Computed values

Compound; Symmetry; Case; Method; Remark; Result; measured
ZnHfO3; R-3; on the lattice of ZnTiO3; GGA-PBEsol; -; computed direct gap Eg,dir 4.306 eV; -
Zr2Fe2GeSb; I-42d; spins alternating (001) planes; GGA-PBEsol; -; "electronic density of states near the Fermi level (within about 0.4 eV) 1.435 states/eV per atom; max. atomic spin moment ms 1.044 μ_B; energy relative to the ferromagnetically initialized state 42.69 meV per Fe atom"; -
tetragonal ruthenium diselenide; P4_2/mnm, No. 136; -; OFR2; -; V/N 20.0 Å³/atom; RuSe2 (Pa-3): volume = 17.42 Å³/atom (diffraction)
trigonal calcium magnesium copper arsenide (Ca3Mg2Cu2As4); P-3m1, No. 164; -; TASK; -; CBM effective mass 0.47 m_0; -
tetragonal intermetallic Mn4CoPtNi4; P4/m, No. 83; ε_biax = +3% in the (001) plane; HSE; not the ground state; computed bandgap 0.00 eV; -
monoclinic intermetallic CrPb; P2_1, No. 4; -; r²SCAN; -; average nearest-neighbor distance at the 13-coordinate Pb site 3.243 angstrom; -
SC16 gallium arsenide; Pa-3, No. 205; (001)-plane biaxial strain: +2.4%, cell clamped out of plane; HSE; -; computed bandgap 0.00 eV; unstrained GaAs (F-43m): band gap = 1.4 eV (300 K)
C5FeSe5; C2/c; -; LDA+U; -; CBM effective mass 3.44 m_0; -
trigonal intermetallic Li7Ag2; P-31m, No. 162; -; HSE; -; V/N 17.9 Å³/atom; -
monoclinic zinc nitride (ZnN6); C2, No. 5; ε_biax = -3% in the (001) plane; optPBE-vdW; -; mh* (harmonic average over directions) 1.732 m_0; -
Pd5Ag; C2/m; -2% biaxial strain in the (001) plane; r²SCAN; -; "longest Pd bond length in the first coordination shell 2.813 angstrom; strain perpendicular to the (001) plane 1.849 %"; -
LiBaCa3B3N6; R-3m; on the lattice of LiBaSr3B3N6; DD-r2SCANH; -; computed direct gap Eg,dir 4.706 eV; -